Simulation summary

According to PBE, SnGeSi4O12 (C2) (-2.4% biaxial strain in the (001) plane) has a theoretical Eg of 3.80 eV.
At the PBE level, ordered Al0.75In0.25As (P-43m) (+1% uniaxial strain along [110], other dimensions held) (remark: doubtful) shows a static k value of 13.3.
According to HSE06@PBE, K5AgS3 (P-62m) has a theoretical Eg of 2.11 eV.
According to PBEsol, Pt2Mo-type VNi2 (Immm) has a near-Fermi-level density of states (DOS, window half-width ≈ 0.2 eV) of 0.849 states/eV per atom and an average Fermi velocity of 3.530 10⁵ m/s.
At the PBEsol level, BiSbSeTe2 (P2/m) (remark: doubtful: it includes the strain energy of another functional's geometry) shows a relative energy vs. P21/m ordering of 0.375 meV per atom.
At the PBEsol level, GeO2 (I4_1/amd) (remark: without LO-TO splitting) shows a maximum zone-center phonon frequency (no LO-TO splitting) of 797 cm^-1. Experimentally, GeO2 (rutile-type, P42/mnm) has a highest zone-centre phonon of 873 cm⁻¹ (300 K, micro-Raman spectroscopy).
According to PET-OMat-S (machine-learned potential), Sc4IrPtGa2 (R-3m) (-0.8% biaxial strain in the (0001) plane) has a volume per atom of 18.0 Å3/atom.
At the PBE level, a 2D slab of ZrSnTe4 shows a near-Fermi-level density of states (DOS, window half-width ≈ 0.2 eV) of 0.343 states/eV per atom and an average in-plane Young's modulus of the sheet of 29.89 N/m.
At the SevenNet-l3i5 (machine-learned potential) level, Zr4PdPt3Si4 (Pm) shows a lowest optical-branch frequency at the BZ center (negative for an imaginary mode) of 79.31 cm^-1.
According to PBEsol, SiO2 (P6_422) (+0.75% uniaxial strain along [1-100]) has a mean transverse normal strain of -0.247 %.
According to rev-vdW-DF2, Hf3TiCN3 (P4mm) (+2% biaxial strain in the (110) plane, other dimensions held) has a near-Fermi-level density of states (DOS, window half-width ≈ 0.2 eV) of 0.312 states/eV per atom.
According to PBEsol, ordered Ta0.5Nb0.5S1.5Se0.5 (P3m1) (+0.8% biaxial strain in the (0001) plane) has a near-Fermi-level density of states (DOS, window half-width ≈ 0.2 eV) of 0.838 states/eV per atom.
According to GFN1-xTB (tight binding), ordered Si0.5Ge0.5 (R-3m) (-1.5% biaxial strain in the (11-20) plane) has a lowest optical-branch frequency at the BZ center (negative for an imaginary mode) of 60.67 cm^-1.
According to r2SCAN+D3(BJ), ordered SnMoS1.5Te2.5 (Pm) has a mean first-shell distance at the Sn site of 2.931 Å.
According to PBEsol, Co3Fe (C2/m) (+1.2% biaxial strain in the (001) plane) has a near-Fermi-level density of states (DOS, window half-width ≈ 0.2 eV) of 0.959 states/eV per atom, an average Fermi velocity of 2.970 10⁵ m/s, a spin polarisation near the Fermi level of -60.32 %, a largest atomic spin magnetic moment of 2.475 Bohr magnetons and a mean biaxial stress (tension positive) of 3.452 GPa.
According to PET-OMat-S (machine-learned potential), NaGaSe2 (I4/mcm) has a volume per atom of 24.0 Å3/atom.
According to r2SCAN, ordered Ba0.5Ca0.5TiO3 (P4/mmm) has a volume per atom of 12.1 Å3/atom.
At the SevenNet-l3i5 (machine-learned potential) level, cubic perovskite PbSnO3 (Pm-3m) (at 6 GPa) shows a volume per atom of 13.5 Å3/atom. In the lab, PbSnO3 (Fd-3m) at ambient pressure shows a volume of 15.39 Å³/atom (diffraction).
At the PBE level, ordered InP0.2As0.4Sb0.4 (R3m) (-3% biaxial strain in the (0001) plane) shows a unit cell dimension a of 4.336 Å, a c lattice constant of 55.85 Å, a density of 5.469 g/cc, an average nearest-neighbor distance ⟨dNN⟩ of 2.665 Å, a distance from arsenic to the closest atom in its first coordination shell of 2.661 Å and a first-shell As bond distance (max.) of 2.666 Å.
According to PBEsol, Cs3AgO (P6_3/mmc) (-3% biaxial strain in the (10-10) plane) (remark: doubtful) has an effective mass of electrons of 0.51 m_0.
According to r2SCAN, ordered Sn0.5Ge0.5S1.5Se0.5 (Ima2) has a formation energy of -0.33 eV/atom.
According to PET-OMat-S+D3(BJ) (machine-learned potential), ordered Hf0.25Zr0.75O2 (Amm2) has a volume per atom of 11.2 Å3/atom.
At the RPBE level, NaAu2Cu2P4 (P-3m1) (remark: doubtful) shows a near-Fermi-level density of states (DOS, window half-width ≈ 0.2 eV) of 0.427 states/eV per atom.
At the PBE level, K6TaNbSe16 (C2) shows a density of 3.859 g/cc, an average nearest-neighbor distance ⟨dNN⟩ of 2.654 Å, a unit cell dimension a of 13.43 Å, a b-axis length of 8.595 Å, a c lattice constant of 13.44 Å and a cell angle beta (conventional cell) of 100.5 °.
According to PET-OMAD-S (machine-learned potential), Ti2NbAl5 (Pmm2) has a bulk modulus of 113 GPa.
According to PBEsol, AgGaOTe (R3m) (at 4 GPa) has a near-Fermi-level density of states (DOS, window half-width ≈ 0.2 eV) of 0.320 states/eV per atom.
According to GW (G₀W₀@PBE), Y2SSe2 (P-6m2) (+2% biaxial strain in the (0001) plane, other dimensions held) has a theoretical Eg of 2.15 eV.
According to MACE-MPA-0 (machine-learned potential), In2GaAs2Sb (P-3m1) (-0.8% biaxial strain in the (0001) plane) (remark: without LO-TO splitting) has a maximum zone-center phonon frequency (no LO-TO splitting) of 127 cm^-1.
At the LDA level, CrGa4 (C2/m) (-1% biaxial strain in the (001) plane) shows a near-Fermi-level density of states (DOS, window half-width ≈ 0.4 eV) of 0.491 states/eV per atom and a largest atomic spin magnetic moment of 2.854 Bohr magnetons.
At the PBEsol level, a 2D slab of InAlO3 shows a lowest optical-branch frequency at the BZ center (negative for an imaginary mode) of -35.93 cm^-1.
At the PET-OMat-S (machine-learned potential) level, ordered PbS0.25Se0.5Te0.25 (Pm) (remark: doubtful: it relaxed to a cell whose proportions differ from the given one's by over 8%) shows a volume per atom of 37.4 Å3/atom.
At the PBEsol level, BaGe (Cmcm) (+1% uniaxial strain along [001]) shows a volume per atom of 32.1 Å3/atom. Measurements on unstrained BaGe (Cmcm) find a volume of 32.45 Å³/atom (diffraction).